ordered Hf₀.₅Zr₀.₂₅Ti₀.₂₅O₂ (P4̄m2) | optB88-vdW | theoretical energy band gap 2.38 eV
TaSnSe₄ (P2/m), +3% [001] uniaxial strain | PBE+D3(BJ) | theoretical energy band gap 0.00 eV
ZnO | PBE+SOC | theoretical energy band gap 0.77 eV [measured: band gap = 3.44 eV]
Al3PAsSb (P3m1), +0.75% shear strain between [0001] and [11-20] | PBE0@PBE | theoretical energy band gap 1.75 eV
InP, -1.5% biaxial strain parallel to (001) | RPBE | theoretical energy band gap 0.45 eV [measured: unstrained InP (sphalerite, F-43m): band gap = 1.35 eV (at Γ)]
K₃P (P6₃/mmc) | PBE0 | theoretical energy band gap 1.53 eV
α-LiGaO₂, -1.5% strain along [0001], no Poisson relaxation | GW (G0W0 from PBE) | theoretical energy band gap 6.19 eV [measured: unstrained LiGaO2 (Pna21): band gap = 5.2 eV]
ordered Sn₀.₇₅Si₀.₂₅C (P4̄3m), -1.6% biaxial strain parallel to (001) | HSE06@PBE | theoretical energy band gap 2.26 eV
LaYSc₂O₆ (R32), P = 2 GPa | rSCAN | theoretical energy band gap 4.53 eV
WMoS2Se2 (P3m1) | GW (G0W0 from PBEsol) | theoretical energy band gap 0.68 eV [measured: WMoS2Se2 (alloy, P63/mmc): optical gap = 1.74 eV (nanostructure, UV-Vis absorbance)]
Ti₃VSi₈ (Cm) | r2SCAN | theoretical energy band gap 0.00 eV
TaWMo₂Se₈ (Pmm2), strained +1.12% in shear between [100] and [001] | LDA | theoretical energy band gap 0.00 eV
Sr2ZrSnO6 (I4/m), +0.8% uniaxial strain along [001] | HSE06@PBE | theoretical energy band gap 6.00 eV
Ta₂O₅ (Cm), +3% [001] uniaxial strain | HSE06@PBE | theoretical energy band gap 4.82 eV [measured: unstrained Ta2O5 (phase not stated): band gap = 3.9 eV]
Mg₂TiGeO₆ (R3) | r2SCAN | theoretical energy band gap 3.84 eV
CsPt₂Se₃ (R3̄m), +0.5% biaxial strain parallel to (0001) | HSE06@PBE | theoretical energy band gap 1.67 eV
LiICl₂ (R3̄m), P = 1.5 GPa | LDA | theoretical energy band gap 1.12 eV
CuPt-ordered GaP₀.₅As₀.₅ (R3m), +1% [112̄0] uniaxial strain | PBE0@PBE | theoretical energy band gap 2.04 eV [measured: unstrained GaP0.5As0.5 (alloy, F-43m): band gap = 2.0 eV (300 K)]
La2CoIn5Ga5 (I-4m2), +1% biaxial strain in the (100) plane | r2SCAN | theoretical energy band gap 0.00 eV
ordered Ga₀.₅Al₀.₅ (R3̄m), -1.5% biaxial strain parallel to (101̄0) | PBEsol | theoretical energy band gap 0.00 eV
ordered ZnS₀.₆Se₀.₄ (R3m) | optB88-vdW | theoretical energy band gap 1.45 eV
AsF5 (I4/m), -0.8% biaxial strain in the (001) plane | LDA | theoretical energy band gap 4.14 eV
HfSeO, 2D slab | HSE06@PBE | theoretical energy band gap 1.94 eV
antifluorite Li₂S (Fm3̄m), +3.6% biaxial strain parallel to (110) | PBE0@PBE | theoretical energy band gap 4.89 eV
B₄N₃As (Pmm2) | GFN1-xTB (tight binding) | theoretical energy band gap 2.38 eV
PbIn₂O₄ (Ama2) | HSE06@PBE | theoretical energy band gap 3.62 eV
MgZn2O3 (Cmc21), +1.5% shear strain between [010] and [100] | LDA+U | theoretical energy band gap 2.21 eV [measured: MgZn2O3 (alloy, P63mc): band gap = 3.99 eV (film, optical transmission)]
HfSnO₄ (Cmmm), lattice parameters set to HfGeO₄ values | LDA | theoretical energy band gap 3.28 eV
TaNb₂N₃ (Amm2) | optB88-vdW | theoretical energy band gap 0.00 eV
C, 2D slab | HSE06 | theoretical energy band gap 0.00 eV
Rb₃NbS₄ (I4̄2m) | PBE | theoretical energy band gap 2.46 eV
ordered Zr₀.₅Ti₀.₅Se₂, 2D slab, +1% in-plane biaxial strain | rSCAN | theoretical energy band gap 0.00 eV